1. Ba16Cu7HfO48Te7Th (P4/mmm, #123): r²SCAN+U volume 14.0 Å³ per atom
2. GaInP2 (P-42c, #112): r2SCAN volume 22.9 Å³ per atom
3. CsAg2Te2 (P4/mmm), no spin: r2SCAN volume 32.5 Å³ per atom
4. InNaSe6TeZr (C2, #5): r²SCAN+rVV10 volume 27.5 Å³ per atom
5. Ba3O6Ti (I4/mcm, #140): r2SCAN volume 16.8 Å³ per atom
6. Sc5Hf3Hg3B12Bi (P3m1): r2SCAN volume 13.4 Å³ per atom
7. F18HgLi4Sn3 (R-3, #148): r²SCAN+rVV10 volume 11.7 Å³ per atom
8. gallium antimonate (I41md, #109): r²SCAN+rVV10 volume 10.7 Å³ per atom
9. C4GdN8RbSi (I-4, #82): r²SCAN+rVV10 volume 15.1 Å³ per atom
10. Tl2HfO3 (Cmcm): r2SCAN volume 18.6 Å³ per atom
11. CaTmAu2 (Fm-3m): MS2 volume 21.9 Å³ per atom
12. BaC2S2O6F6 (C2/c): r²SCAN+rVV10 volume 13.6 Å³ per atom [measured: volume 14.97 Å³/atom (diffraction)]
13. In2Se5 (C2/c, #15): r²SCAN+rVV10 volume 28.4 Å³ per atom
14. KHf20HTe8 (P1): r²SCAN+rVV10 volume 24.3 Å³ per atom
15. Cu3HfO4 (C2/m): r2SCAN volume 13.0 Å³ per atom
16. BaBiTc3Zr4 (P4/nmm, #129): PBEsol volume 22.7 Å³ per atom
17. O6PbSnTi (Pca21, #29): r²SCAN+rVV10 volume 11.7 Å³ per atom
18. Fe3Pd8 (C2/m, #12): r2SCAN volume 14.4 Å³ per atom
19. VS (P63/mmc): r2SCAN volume 15.7 Å³ per atom [measured: volume 14.21 Å³/atom (diffraction)]
20. Hf3La2NTe2 (I4/mmm, #139): r2SCAN volume 24.9 Å³ per atom
21. Ti3Mo2Tc2 (R-3m): r2SCAN volume 15.2 Å³ per atom
22. As2Ba2S6Sr (Cc, #9): optB86b-vdW volume 26.6 Å³ per atom
23. Cs7InSe16Zn12 (P1, #1): r²SCAN+rVV10 volume 27.8 Å³ per atom
24. B18Nb4Pt6Ti5 (P-3m1, #164): r2SCAN volume 10.3 Å³ per atom
25. Pt3Ge (I4/mcm): r2SCAN volume 15.3 Å³ per atom
26. InNiTb (P-62m, #189): r2SCAN volume 20.0 Å³ per atom
27. C2Re3Tc (Pmn21, #31): r2SCAN volume 11.4 Å³ per atom
28. Ba3Sr9Bi4I4Br8 (C2/m): HSE06 volume 42.2 Å³ per atom
29. Ba4ThHf3O12 (P4/mnc): HSE06 volume 15.5 Å³ per atom
30. Cs4Se3Zn (P213, #198): r²SCAN+rVV10 volume 38.9 Å³ per atom
31. In3Pt2Sn (Pn-3m, #224): r2SCAN volume 21.9 Å³ per atom
32. Ga4Gd12O23 (Pm, #6): r2SCAN volume 14.2 Å³ per atom